Relaxed structures from a DFT study of Ce on Ge's site in GeSi (F-43m)

They can include metastable forms and reference structures, such as a clean host or a free molecule. Learned potentials proposed many of the starting structures, and made any amorphous part.

A periodic cell (CeGe26Si27, charge -1, atomic moments summing to 0.9 μB), relaxed in r2SCAN with forces of up to 0.19 eV/Å left:
54
Lattice="-8.3202 0 8.3202 0 8.3202 8.3202 -8.3202 8.3202 0" pbc="T T T"
Ce -8.135 8.909 1.083
Ge -8.351 11.272 3.007
Si -4.161 4.162 4.098
Si -6.964 6.913 4.084
Si -9.744 9.687 4.153
Ge -2.808 2.767 5.521
Ge -5.56 5.543 5.477
Ge -8.307 8.31 5.517
Si -6.959 4.151 6.842
Si -9.7 6.919 6.899
Si -4.148 6.911 6.869
Si -12.501 9.682 6.878
Si -6.92 9.704 6.918
Si -9.722 12.494 6.891
Ge -5.707 2.63 8.2
Ge -2.95 5.353 8.264
Ge -8.293 5.532 8.286
Ge -11.082 8.324 8.279
Ge -5.521 8.29 8.278
Ge -8.321 11.098 8.275
Si -9.897 15.103 9.51
Si -4.13 9.713 9.643
Si -6.921 12.513 9.634
Si -9.679 4.147 9.685
Si -12.444 6.907 9.661
Si -6.917 6.931 9.688
Si -9.681 9.705 9.672
Si -12.658 12.31 9.699
Si -14.386 10.603 10.634
Ge -2.775 8.277 11.022
Ge -11.089 11.067 11.046
Ge -5.54 11.101 11.009
Ge -8.381 13.882 10.969
Ge -11.053 5.55 11.072
Ge -13.788 8.247 11.094
Ge -8.308 8.311 11.073
Ge -13.868 13.861 11.097
Si -6.909 9.73 12.428
Si -9.702 12.489 12.399
Si -9.681 6.934 12.493
Si -12.464 9.709 12.483
Si -12.484 15.271 12.467
Si -15.236 12.628 12.653
Ge -8.36 11.078 13.78
Ge -11.084 13.85 13.816
Ge -11.047 8.337 13.873
Ge -5.592 8.295 13.851
Ge -13.832 11.095 13.891
Ge -16.604 14.027 14.04
Si -9.513 9.572 15.24
Si -12.422 12.48 15.269
Si -15.338 15.535 15.46
Ge -10.994 11.018 16.56
Ge -13.87 13.911 16.554

A periodic cell (CeGe26Si27, charge +1, atomic moments summing to 0.9 μB), relaxed in r2SCAN with forces of up to 0.17 eV/Å left:
54
Lattice="-8.3202 0 8.3202 0 8.3202 8.3202 -8.3202 8.3202 0" pbc="T T T"
Ce -8.75 8.223 1.115
Si -4.166 4.176 4.06
Si -6.985 6.987 4.061
Si -9.676 9.667 4.056
Ge -2.776 2.762 5.416
Ge -5.584 5.554 5.424
Ge -8.347 8.311 5.519
Ge -8.301 2.719 5.598
Ge -5.696 0.038 5.722
Si -4.243 7.025 6.785
Si -9.65 12.463 6.779
Si -6.919 4.205 6.892
Si -9.731 6.934 6.916
Si -6.964 9.726 6.892
Si -12.441 9.759 6.89
Ge -2.681 5.693 7.979
Ge -5.298 3.036 8.24
Ge -8.326 5.547 8.289
Ge -11.106 8.339 8.292
Ge -5.595 8.318 8.275
Ge -8.363 11.097 8.28
Si -9.731 4.149 9.644
Si -12.505 6.929 9.639
Si -4.189 9.711 9.631
Si -14.97 9.995 9.573
Si -6.941 12.473 9.636
Si -6.959 6.942 9.686
Si -9.719 9.711 9.687
Si -12.283 12.71 9.813
Si -10.517 14.476 10.226
Ge -8.274 2.802 11.014
Ge -11.086 5.571 11.03
Ge -13.872 8.364 10.996
Ge -5.574 5.601 11.12
Ge -8.327 8.332 11.075
Ge -11.082 11.075 11.106
Ge -5.573 11.077 11.056
Ge -8.351 13.739 11.116
Ge -3.013 8.276 11.207
Si -9.717 6.945 12.452
Si -12.527 9.723 12.453
Si -6.938 9.706 12.482
Si -15.264 12.509 12.464
Si -9.713 12.404 12.574
Si -12.659 15.272 12.674
Ge -8.263 5.626 13.848
Ge -11.065 8.388 13.824
Ge -13.889 11.11 13.843
Ge -11.132 13.846 13.884
Si -9.567 9.57 15.308
Si -12.502 12.464 15.271
Si -15.486 15.413 15.461
Ge -11.056 11.027 16.558
Ge -13.933 13.904 16.559

A periodic cell (CeGe26Si27, charge +1, atomic moments summing to 0.9 μB), relaxed in r2SCAN with forces of up to 0.15 eV/Å left:
54
Lattice="-8.3202 0 8.3202 0 8.3202 8.3202 -8.3202 8.3202 0" pbc="T T T"
Ce -8.232 8.606 1.114
Si -4.186 4.129 4.032
Si -6.979 6.944 4.035
Si -9.679 9.657 4.04
Ge -2.794 2.73 5.396
Ge -5.583 5.528 5.394
Ge -8.324 8.302 5.482
Ge -2.701 8.271 5.615
Ge -8.368 13.963 5.698
Si -7.033 4.197 6.756
Si -12.483 9.617 6.76
Si -9.729 6.922 6.859
Si -4.221 6.872 6.86
Si -6.94 9.689 6.875
Si -9.779 12.396 6.873
Ge -5.686 2.668 7.965
Ge -3.064 5.253 8.211
Ge -8.34 5.539 8.248
Ge -11.114 8.309 8.243
Ge -5.573 8.274 8.255
Ge -8.348 11.055 8.255
Si -9.723 4.151 9.628
Si -12.473 6.905 9.629
Si -9.713 9.663 9.648
Si -4.173 9.695 9.599
Si -6.94 12.465 9.598
Si -10.103 14.866 9.632
Si -6.963 6.91 9.656
Si -12.76 12.2 9.81
Si -14.491 10.47 10.222
Ge -11.083 5.538 11.044
Ge -2.83 8.274 11.003
Ge -5.578 11.056 10.986
Ge -8.365 13.818 10.98
Ge -5.636 5.538 11.112
Ge -13.72 8.319 11.104
Ge -8.348 8.277 11.054
Ge -11.077 11.015 11.081
Ge -8.282 2.965 11.167
Si -6.946 9.686 12.396
Si -9.733 12.471 12.422
Si -12.511 15.218 12.446
Si -9.717 6.901 12.475
Si -12.392 9.663 12.569
Si -15.291 12.592 12.649
Ge -5.637 8.241 13.796
Ge -8.378 11.02 13.773
Ge -11.111 13.838 13.815
Ge -13.849 11.085 13.855
Si -12.462 12.466 15.244
Si -9.532 9.571 15.304
Si -15.361 15.436 15.398
Ge -11.043 11.022 16.543
Ge -13.898 13.884 16.544

A periodic cell (CeGe26Si27, charge -1, atomic moments summing to 0.9 μB), relaxed in r2SCAN with forces of up to 0.32 eV/Å left:
54
Lattice="-8.3202 0 8.3202 0 8.3202 8.3202 -8.3202 8.3202 0" pbc="T T T"
Ge -2.654 0.143 2.677
Ge -5.532 2.825 2.749
Si -4.146 4.227 4.131
Si -6.948 6.981 4.126
Si -9.653 9.799 4.149
Ge -5.368 0.035 5.385
Ge -2.756 2.835 5.522
Ge -5.551 5.581 5.527
Ge -8.333 8.346 5.535
Ge -11.092 5.534 5.566
Ge -8.3 2.671 5.65
Si -6.917 4.181 6.922
Si -9.708 6.952 6.928
Si -4.145 6.991 6.905
Si -6.925 9.736 6.918
Si -12.467 9.764 6.901
Si -9.648 12.53 6.886
Ge -2.807 5.502 8.239
Ge -11.05 2.79 8.266
Ge -8.311 5.563 8.309
Ge -5.537 8.344 8.319
Ge -11.101 8.353 8.292
Ge -13.873 11.091 8.328
Ge -8.327 11.108 8.306
Ce -8.602 15.67 8.865
Si -15.413 9.728 9.543
Si -9.723 4.206 9.701
Si -12.52 6.999 9.685
Si -6.928 6.955 9.702
Si -9.706 9.716 9.701
Si -4.147 9.781 9.659
Si -12.481 12.477 9.722
Si -6.931 12.52 9.668
Si -10.598 14.41 10.555
Ge -13.942 8.426 11.021
Ge -8.282 2.826 11.055
Ge -11.096 5.628 11.068
Ge -5.542 5.566 11.089
Ge -8.297 8.351 11.092
Ge -11.104 11.062 11.109
Ge -8.317 13.722 11.225
Si -12.316 15.242 12.338
Si -15.267 12.528 12.445
Si -9.713 7.001 12.487
Si -12.504 9.697 12.488
Si -6.897 9.745 12.471
Si -9.713 12.352 12.607
Ge -8.269 5.614 13.831
Ge -13.879 11.136 13.844
Ge -11.036 8.425 13.92
Si -15.14 15.409 15.061
Si -12.49 12.502 15.269
Si -9.53 9.591 15.483
Ge -13.897 13.945 16.571

A periodic cell (CeGe26Si27, charge +1, net moment 1 μB), relaxed in HSE06:
54
Lattice="-8.3202 0 8.3202 0 8.3202 8.3202 -8.3202 8.3202 0" pbc="T T T"
Ge -2.724 0.36 2.714
Ge -5.563 2.912 2.752
Ge -8.35 5.51 2.95
Si -4.146 4.268 4.147
Si -6.918 7.024 4.163
Si -9.622 9.87 4.218
Ge -5.272 0.101 5.278
Ge -8.27 2.66 5.647
Ge -2.75 2.913 5.564
Ge -11.035 5.503 5.585
Ge -5.551 5.594 5.553
Ge -8.326 8.36 5.558
Si -6.914 4.171 6.922
Si -9.687 6.956 6.939
Si -4.158 7.023 6.918
Si -12.412 9.756 6.902
Si -6.934 9.762 6.93
Si -9.664 12.59 6.991
Ge -5.649 2.645 8.275
Ge -11.011 2.8 8.269
Ge -8.305 5.547 8.31
Ge -13.832 5.615 8.293
Ge -11.075 8.344 8.308
Ge -5.559 8.359 8.32
Ge -8.326 11.121 8.332
Ge -2.955 5.495 8.354
Ce -8.525 15.467 8.486
Si -15.476 9.568 9.516
Si -4.226 9.871 9.617
Si -9.711 4.213 9.715
Si -12.492 7.022 9.718
Si -6.933 6.956 9.689
Si -9.709 9.736 9.715
Si -12.602 12.326 9.682
Si -6.988 12.592 9.67
Si -10.454 14.805 10.455
Ge -8.266 2.795 11.008
Ge -5.577 5.502 11.034
Ge -13.93 8.438 11.032
Ge -11.077 5.632 11.082
Ge -8.3 8.345 11.08
Ge -11.105 11.087 11.113
Si -12.255 15.111 12.257
Si -6.897 9.756 12.421
Si -9.713 7.023 12.495
Si -12.484 9.697 12.488
Si -15.25 12.479 12.47
Si -9.676 12.341 12.599
Ge -8.285 5.611 13.831
Ge -11.027 8.44 13.933
Ge -13.857 11.11 13.856
Si -14.88 15.299 14.883
Si -12.478 12.482 15.252
Si -9.517 9.588 15.472

A periodic cell (CeGe26Si27, charge -1, net moment 1 μB), relaxed in HSE06 with forces of up to 0.10 eV/Å left:
54
Lattice="-8.3202 0 8.3202 0 8.3202 8.3202 -8.3202 8.3202 0" pbc="T T T"
Ge -2.67 2.673 0.025
Ge -5.57 2.822 2.792
Ge -2.933 0.048 2.954
Si -6.952 7 4.115
Si -4.192 4.232 4.175
Si -9.737 9.767 4.179
Ge -11.078 5.534 5.55
Ge -0.07 5.495 5.495
Ge -5.576 5.63 5.547
Ge -8.345 8.348 5.537
Ge -5.534 11.065 5.54
Ge -8.382 2.788 5.596
Ge -2.801 2.837 5.566
Ge -5.628 0.124 5.65
Si -6.938 4.203 6.915
Si -9.713 6.951 6.931
Si -4.152 7 6.926
Si -6.941 9.715 6.933
Si -12.489 9.793 6.99
Si -9.751 12.535 6.994
Ce -7.802 15.689 8.037
Ge -8.33 5.559 8.326
Ge -11.104 8.34 8.313
Ge -5.548 8.349 8.34
Ge -8.331 11.108 8.315
Ge -5.418 13.724 8.323
Ge -5.582 2.825 8.36
Ge -2.807 5.618 8.376
Si -15.413 9.734 9.549
Si -9.717 4.184 9.724
Si -12.52 6.986 9.698
Si -6.94 6.956 9.709
Si -9.722 9.739 9.716
Si -4.173 9.746 9.741
Si -12.508 12.525 9.694
Si -6.976 12.523 9.716
Si -9.901 15.416 9.831
Ge -13.939 8.439 11.023
Ge -8.319 2.766 11.084
Ge -11.113 5.581 11.091
Ge -5.554 5.561 11.089
Ge -8.322 8.342 11.102
Ge -11.114 11.135 11.088
Ge -8.397 13.944 11.073
Si -9.738 6.997 12.498
Si -12.472 9.702 12.462
Si -6.987 9.778 12.499
Si -15.237 12.465 12.463
Si -9.692 12.502 12.477
Si -12.61 15.237 12.622
Ge -11.046 8.431 13.929
Si -14.386 14.387 14.344
Si -12.351 12.349 15.253
Si -9.49 9.591 15.435

A periodic cell (CeGe26Si27, charge -2, net moment 2 μB), relaxed in HSE06:
54
Lattice="-8.3202 0 8.3202 0 8.3202 8.3202 -8.3202 8.3202 0" pbc="T T T"
Ge -2.683 2.683 0.033
Ge -5.588 2.822 2.789
Ge -0.021 2.775 2.786
Ge -2.877 0.022 2.9
Si -6.957 6.999 4.124
Si -4.183 4.218 4.173
Si -9.756 9.771 4.189
Ge -0.085 5.457 5.533
Ge -5.566 5.623 5.544
Ge -8.351 8.354 5.544
Ge -5.532 11.05 5.532
Ge -2.803 2.833 5.6
Ge -5.614 0.107 5.666
Si -6.935 4.198 6.92
Si -9.721 6.957 6.935
Si -4.144 6.991 6.935
Si -6.946 9.72 6.942
Si -12.514 9.793 6.989
Si -9.763 12.534 7.01
Ge -8.334 5.558 8.328
Ge -5.546 8.348 8.343
Ge -11.114 8.352 8.312
Ge -8.346 11.103 8.331
Ge -5.421 13.699 8.322
Ge -5.606 2.802 8.383
Ge -2.789 5.628 8.4
Si -15.477 9.729 9.554
Si -9.732 4.197 9.737
Si -12.548 6.996 9.68
Si -6.94 6.955 9.716
Si -9.731 9.729 9.73
Si -12.52 12.531 9.686
Si -6.986 12.534 9.709
Si -9.794 15.472 9.728
Si -4.174 9.746 9.753
Ge -13.972 8.442 11.012
Ge -11.132 5.607 11.088
Ge -5.558 5.555 11.105
Ge -8.319 8.34 11.117
Ge -11.124 11.139 11.095
Ge -8.4 13.966 11.055
Si -9.725 6.982 12.514
Si -12.474 9.675 12.455
Si -6.973 9.767 12.515
Si -15.254 12.459 12.479
Si -9.681 12.514 12.47
Si -12.59 15.261 12.599
Ge -11.033 8.43 13.941
Ge -8.387 11.102 13.919
Ge -11.084 13.858 13.861
Si -14.39 14.339 14.329
Si -12.357 12.347 15.242
Si -9.491 9.6 15.464
Ce -15.971 15.76 16.234

A periodic cell (CeGe26Si27, charge +2), relaxed in HSE06 with forces of up to 0.14 eV/Å left:
54
Lattice="-8.3202 0 8.3202 0 8.3202 8.3202 -8.3202 8.3202 0" pbc="T T T"
Ge -2.734 0.406 2.721
Ge -5.574 2.935 2.756
Ge -8.368 5.518 2.952
Si -4.147 4.273 4.149
Si -6.924 7.017 4.168
Si -9.626 9.873 4.249
Ge -5.235 0.103 5.244
Ge -8.237 2.647 5.64
Ge -2.752 2.939 5.575
Ge -11.017 5.489 5.6
Ge -5.552 5.591 5.552
Ge -8.325 8.355 5.565
Si -6.914 4.176 6.92
Si -9.683 6.955 6.942
Si -4.167 7.018 6.923
Si -12.389 9.745 6.886
Si -6.938 9.76 6.932
Si -9.658 12.602 7.011
Ge -5.635 2.642 8.24
Ge -11.016 2.799 8.298
Ge -8.303 5.549 8.307
Ge -13.834 5.615 8.294
Ge -11.07 8.339 8.307
Ge -5.569 8.355 8.317
Ge -8.331 11.117 8.335
Ge -2.954 5.515 8.373
Ce -8.486 15.495 8.465
Si -15.472 9.597 9.51
Si -4.26 9.874 9.619
Si -9.711 4.228 9.713
Si -12.484 7.017 9.711
Si -6.938 6.956 9.685
Si -9.707 9.726 9.711
Si -12.602 12.312 9.689
Si -7.005 12.597 9.663
Si -10.459 14.849 10.465
Ge -8.296 2.795 11.013
Ge -5.594 5.491 11.018
Ge -13.934 8.411 11.027
Ge -11.082 5.63 11.085
Ge -8.299 8.341 11.075
Ge -11.102 11.072 11.108
Si -12.255 15.057 12.257
Si -6.882 9.742 12.401
Si -9.709 7.02 12.485
Si -12.49 9.698 12.489
Si -15.248 12.472 12.471
Si -9.683 12.317 12.603
Ge -8.288 5.621 13.836
Ge -11.028 8.412 13.935
Ge -13.863 11.103 13.859
Si -14.877 15.304 14.886
Si -12.478 12.471 15.246
Si -9.516 9.604 15.475

A periodic cell (CeGe26Si27, charge +2), relaxed in HSE06:
54
Lattice="-8.3202 0 8.3202 0 8.3202 8.3202 -8.3202 8.3202 0" pbc="T T T"
Ge -2.713 0.393 2.702
Ge -5.573 2.925 2.759
Ge -8.375 5.516 2.958
Si -4.148 4.271 4.151
Si -6.927 7.016 4.162
Si -9.625 9.872 4.239
Ge -5.234 0.096 5.241
Ge -8.252 2.657 5.646
Ge -2.749 2.932 5.573
Ge -11.029 5.491 5.591
Ge -5.553 5.602 5.554
Ge -8.326 8.36 5.561
Si -6.911 4.179 6.915
Si -9.685 6.948 6.937
Si -4.162 7.017 6.927
Si -12.402 9.746 6.892
Si -6.935 9.761 6.929
Si -9.674 12.601 7.017
Ge -5.637 2.655 8.251
Ge -11.015 2.808 8.296
Ge -8.306 5.548 8.309
Ge -13.814 5.604 8.32
Ge -11.067 8.344 8.301
Ge -5.567 8.36 8.32
Ge -8.326 11.124 8.329
Ge -2.961 5.514 8.382
Ce -8.48 15.445 8.458
Si -15.465 9.618 9.525
Si -4.25 9.872 9.622
Si -9.719 4.233 9.719
Si -12.482 7.033 9.72
Si -6.935 6.95 9.687
Si -9.704 9.732 9.707
Si -12.601 12.314 9.695
Si -7.008 12.594 9.681
Si -10.448 14.845 10.454
Ge -8.291 2.806 11.007
Ge -5.587 5.493 11.028
Ge -13.943 8.429 11.028
Ge -11.087 5.641 11.09
Ge -8.297 8.345 11.072
Ge -11.106 11.069 11.11
Si -12.254 15.071 12.256
Si -6.89 9.742 12.415
Si -9.721 7.038 12.484
Si -12.494 9.689 12.492
Si -15.257 12.478 12.479
Si -9.688 12.319 12.601
Ge -8.313 5.614 13.814
Ge -11.031 8.431 13.946
Ge -13.858 11.11 13.854
Si -14.807 15.197 14.82
Si -12.483 12.476 15.255
Si -9.53 9.622 15.476

A periodic cell (CeGe26Si27, charge -4, net moment 2 μB), relaxed in HSE06:
54
Lattice="-8.3202 0 8.3202 0 8.3202 8.3202 -8.3202 8.3202 0" pbc="T T T"
Ge -2.604 0.1 2.65
Si -4.174 4.23 4.114
Si -6.985 7.019 4.066
Si -9.671 9.809 4.102
Ge -5.462 0.044 5.448
Ge -2.725 2.848 5.501
Ge -11.097 5.557 5.544
Ge -5.564 5.641 5.492
Ge -8.326 8.38 5.506
Ge -8.306 2.673 5.642
Si -9.641 12.557 6.849
Si -6.907 4.211 6.883
Si -9.692 6.986 6.906
Si -4.107 6.976 6.917
Si -6.9 9.739 6.898
Si -12.458 9.796 6.872
Ge -11.066 13.79 8.242
Ge -5.525 2.809 8.303
Ge -8.306 5.572 8.295
Ge -11.089 8.369 8.271
Ge -5.499 8.359 8.311
Ge -8.299 11.127 8.26
Ce -8.721 15.716 9.114
Si -15.417 9.746 9.466
Si -6.933 12.589 9.598
Si -9.713 4.208 9.692
Si -12.508 7.01 9.66
Si -6.916 6.985 9.683
Si -9.687 9.747 9.67
Si -4.096 9.774 9.676
Si -12.446 12.488 9.717
Si -10.559 14.25 10.609
Ge -8.245 2.818 11.035
Ge -13.96 8.428 10.96
Ge -5.554 11.166 10.989
Ge -11.098 5.621 11.057
Ge -5.52 5.583 11.075
Ge -8.296 8.366 11.075
Ge -11.123 11.028 11.11
Ge -8.238 13.586 11.28
Si -6.897 9.792 12.441
Si -15.261 12.557 12.437
Si -12.356 15.313 12.366
Si -9.708 7.002 12.476
Si -12.516 9.641 12.475
Si -9.752 12.344 12.605
Ge -8.234 5.652 13.845
Ge -13.842 11.147 13.831
Ge -11.006 8.424 13.935
Si -15.263 15.493 15.212
Si -12.432 12.514 15.281
Si -9.444 9.536 15.511
Ge -13.877 13.967 16.519
Ge -10.998 11.064 16.563

A periodic cell (CeGe26Si27, charge -3, net moment 1 μB), relaxed in HSE06 with forces of up to 0.19 eV/Å left:
54
Lattice="-8.3202 0 8.3202 0 8.3202 8.3202 -8.3202 8.3202 0" pbc="T T T"
Ge -2.703 2.701 0.029
Ge -5.602 2.825 2.784
Ge -8.315 11.089 2.774
Ge -11.189 8.337 2.899
Si -6.954 6.996 4.112
Si -4.178 4.221 4.164
Si -9.752 9.785 4.174
Ge -5.572 5.62 5.546
Ge -8.354 8.359 5.534
Ge -5.514 11.026 5.517
Ge -8.416 13.724 5.53
Ge -2.796 2.833 5.599
Ge -5.66 0.12 5.729
Si -6.937 4.191 6.928
Si -9.73 6.971 6.937
Si -4.137 6.984 6.935
Si -6.949 9.722 6.942
Si -12.525 9.814 6.965
Si -9.778 12.534 7.002
Ge -8.336 5.569 8.334
Ge -11.135 8.373 8.309
Ge -5.543 8.352 8.346
Ge -8.353 11.114 8.334
Ge -5.417 13.671 8.336
Ge -5.607 2.793 8.393
Ge -2.775 5.638 8.414
Si -15.493 9.693 9.522
Si -9.73 4.19 9.743
Si -12.557 6.989 9.672
Si -6.938 6.963 9.732
Si -9.732 9.726 9.732
Si -12.515 12.533 9.682
Si -6.986 12.548 9.711
Si -9.763 15.501 9.714
Si -4.171 9.752 9.762
Ge -13.973 8.443 11
Ge -11.121 5.622 11.082
Ge -8.317 8.352 11.141
Ge -11.125 11.139 11.102
Ge -13.861 13.879 11.115
Ge -8.414 13.968 11.051
Si -9.714 6.967 12.534
Si -12.464 9.643 12.45
Si -6.95 9.77 12.534
Si -15.231 12.452 12.49
Si -9.672 12.512 12.479
Si -12.612 15.291 12.626
Ge -11.088 13.868 13.846
Ge -8.387 11.093 13.922
Ge -11.019 8.428 13.951
Si -14.405 14.304 14.34
Si -12.373 12.354 15.223
Si -9.494 9.614 15.489
Ce -15.96 15.756 16.141

A periodic cell (CeGe26Si27), relaxed in HSE06 with forces of up to 0.13 eV/Å left:
54
Lattice="-8.3202 0 8.3202 0 8.3202 8.3202 -8.3202 8.3202 0" pbc="T T T"
Ge -2.552 0.238 2.567
Ge -5.537 2.858 2.759
Ge -8.306 5.456 2.925
Si -4.14 4.249 4.137
Si -6.922 7.016 4.147
Si -9.629 9.826 4.171
Ge -5.296 0.05 5.309
Ge -2.752 2.867 5.536
Ge -5.552 5.575 5.541
Ge -8.325 8.356 5.548
Ge -8.288 2.665 5.649
Ge -11.064 5.551 5.55
Si -6.922 4.174 6.93
Si -9.699 6.962 6.932
Si -4.158 7.016 6.905
Si -12.449 9.755 6.893
Si -6.92 9.753 6.92
Si -9.643 12.556 6.939
Ge -5.628 2.677 8.301
Ge -11.05 2.817 8.268
Ge -2.905 5.475 8.282
Ge -13.858 5.63 8.274
Ge -8.307 5.567 8.311
Ge -11.091 8.355 8.299
Ge -5.546 8.355 8.322
Ge -8.321 11.106 8.32
Ce -8.579 15.555 8.64
Si -15.497 9.628 9.532
Si -4.17 9.814 9.641
Si -9.713 4.216 9.708
Si -12.504 7.021 9.708
Si -6.926 6.96 9.7
Si -9.71 9.728 9.711
Si -12.575 12.384 9.691
Si -6.946 12.549 9.656
Si -10.527 14.522 10.512
Ge -8.266 2.83 11.049
Ge -13.937 8.446 11.027
Ge -11.084 5.636 11.075
Ge -5.533 5.559 11.066
Ge -8.296 8.354 11.089
Ge -11.101 11.095 11.105
Si -12.229 15.215 12.241
Si -9.717 7.023 12.493
Si -12.493 9.723 12.483
Si -6.89 9.744 12.459
Si -15.243 12.538 12.458
Si -9.69 12.36 12.605
Ge -8.279 5.634 13.843
Ge -11.035 8.446 13.927
Ge -13.866 11.143 13.852
Si -15.026 15.392 15.007
Si -12.471 12.524 15.241
Si -9.534 9.605 15.501

A periodic cell (CeGe26Si27), relaxed in HSE06 with forces of up to 0.15 eV/Å left:
54
Lattice="-8.3202 0 8.3202 0 8.3202 8.3202 -8.3202 8.3202 0" pbc="T T T"
Ge -2.63 0.241 2.638
Ge -5.538 2.866 2.749
Ge -8.311 5.458 2.926
Si -4.144 4.248 4.142
Si -6.923 7.012 4.148
Si -9.625 9.836 4.171
Ge -5.292 0.072 5.303
Ge -2.743 2.872 5.535
Ge -5.551 5.585 5.544
Ge -8.324 8.359 5.546
Ge -8.284 2.669 5.644
Ge -11.062 5.537 5.567
Si -6.92 4.177 6.925
Si -9.694 6.963 6.934
Si -4.153 7.011 6.913
Si -12.437 9.762 6.891
Si -6.919 9.755 6.919
Si -9.653 12.56 6.941
Ge -5.627 2.679 8.291
Ge -11.036 2.815 8.265
Ge -2.909 5.469 8.296
Ge -13.848 5.626 8.278
Ge -8.308 5.562 8.312
Ge -11.086 8.358 8.3
Ge -5.546 8.357 8.32
Ge -8.318 11.114 8.317
Ce -8.582 15.545 8.613
Si -15.466 9.629 9.534
Si -4.175 9.825 9.634
Si -9.716 4.218 9.711
Si -12.499 7.021 9.708
Si -6.929 6.962 9.696
Si -9.707 9.739 9.709
Si -12.584 12.376 9.689
Si -6.947 12.555 9.664
Si -10.525 14.569 10.516
Ge -8.262 2.826 11.034
Ge -13.932 8.443 11.028
Ge -5.553 5.544 11.064
Ge -11.086 5.635 11.079
Ge -8.297 8.357 11.087
Ge -11.105 11.096 11.109
Si -12.26 15.192 12.269
Si -6.89 9.754 12.448
Si -9.716 7.022 12.492
Si -12.491 9.71 12.487
Si -15.254 12.519 12.468
Si -9.686 12.361 12.604
Ge -8.28 5.629 13.837
Ge -11.035 8.443 13.927
Ge -13.859 11.138 13.851
Si -14.967 15.355 14.955
Si -12.476 12.51 15.255
Si -9.537 9.611 15.474

A periodic cell (CeGe26Si27, charge +1, net moment 1 μB), relaxed in DD-RSH-CAM with forces of up to 0.10 eV/Å left:
54
Lattice="-8.3202 0 8.3202 0 8.3202 8.3202 -8.3202 8.3202 0" pbc="T T T"
Ge -2.728 0.361 2.717
Ge -5.565 2.916 2.75
Ge -8.35 5.509 2.954
Si -4.146 4.267 4.147
Si -6.916 7.026 4.159
Si -9.621 9.873 4.219
Ge -5.262 0.108 5.269
Ge -2.748 2.917 5.566
Ge -11.035 5.503 5.587
Ge -5.55 5.597 5.552
Ge -8.326 8.359 5.556
Ge -8.267 2.655 5.652
Si -6.912 4.174 6.921
Si -9.686 6.957 6.94
Si -4.153 7.024 6.917
Si -12.41 9.758 6.902
Si -6.934 9.762 6.93
Si -9.662 12.596 6.994
Ge -5.655 2.639 8.272
Ge -11.007 2.798 8.267
Ge -8.306 5.546 8.311
Ge -13.833 5.62 8.293
Ge -11.075 8.344 8.31
Ge -5.558 8.358 8.319
Ge -8.326 11.121 8.332
Ge -2.96 5.493 8.355
Ce -8.522 15.449 8.483
Si -15.488 9.562 9.505
Si -4.227 9.873 9.616
Si -9.712 4.213 9.716
Si -12.493 7.024 9.72
Si -6.933 6.957 9.689
Si -9.71 9.738 9.715
Si -12.608 12.32 9.681
Si -6.991 12.598 9.669
Si -10.462 14.795 10.462
Ge -8.264 2.792 11.004
Ge -5.579 5.501 11.034
Ge -13.936 8.444 11.025
Ge -11.078 5.633 11.082
Ge -8.302 8.345 11.08
Ge -11.107 11.089 11.115
Si -12.256 15.112 12.258
Si -6.897 9.757 12.419
Si -9.715 7.025 12.496
Si -12.483 9.693 12.486
Si -15.251 12.478 12.47
Si -9.675 12.336 12.605
Ge -8.285 5.615 13.83
Ge -11.02 8.446 13.94
Ge -13.855 11.108 13.854
Si -14.871 15.299 14.873
Si -12.48 12.481 15.253
Si -9.507 9.584 15.483

A periodic cell (CeGe26Si27, net moment 2 μB), relaxed in DD-RSH-CAM:
54
Lattice="-8.3202 0 8.3202 0 8.3202 8.3202 -8.3202 8.3202 0" pbc="T T T"
Ge -2.652 0.252 2.664
Ge -5.542 2.877 2.749
Ge -8.323 5.452 2.943
Si -4.143 4.255 4.137
Si -6.923 7.012 4.143
Si -9.633 9.842 4.182
Ge -5.277 0.076 5.287
Ge -2.745 2.889 5.54
Ge -5.546 5.59 5.54
Ge -8.322 8.36 5.542
Ge -8.272 2.661 5.647
Ge -11.06 5.532 5.576
Si -6.92 4.187 6.92
Si -9.695 6.969 6.931
Si -4.152 7.014 6.914
Si -12.428 9.76 6.885
Si -6.925 9.756 6.924
Si -9.658 12.572 6.953
Ge -5.623 2.679 8.273
Ge -11.029 2.801 8.272
Ge -2.922 5.472 8.309
Ge -13.845 5.62 8.276
Ge -8.309 5.568 8.308
Ge -11.087 8.356 8.302
Ge -5.547 8.357 8.321
Ge -8.321 11.12 8.321
Ce -8.56 15.532 8.603
Si -15.469 9.636 9.518
Si -4.183 9.828 9.639
Si -9.712 4.22 9.708
Si -12.503 7.021 9.708
Si -6.932 6.966 9.694
Si -9.708 9.738 9.707
Si -12.594 12.366 9.691
Si -6.955 12.566 9.667
Si -10.53 14.591 10.526
Ge -8.27 2.817 11.033
Ge -13.937 8.451 11.024
Ge -5.561 5.541 11.057
Ge -11.082 5.638 11.077
Ge -8.298 8.358 11.083
Ge -11.104 11.097 11.106
Si -12.257 15.168 12.265
Si -6.886 9.752 12.44
Si -9.711 7.024 12.49
Si -12.486 9.711 12.487
Si -15.255 12.515 12.461
Si -9.693 12.346 12.619
Ge -8.282 5.624 13.836
Ge -11.026 8.444 13.932
Ge -13.864 11.131 13.85
Si -14.948 15.339 14.934
Si -12.472 12.497 15.256
Si -9.519 9.601 15.483
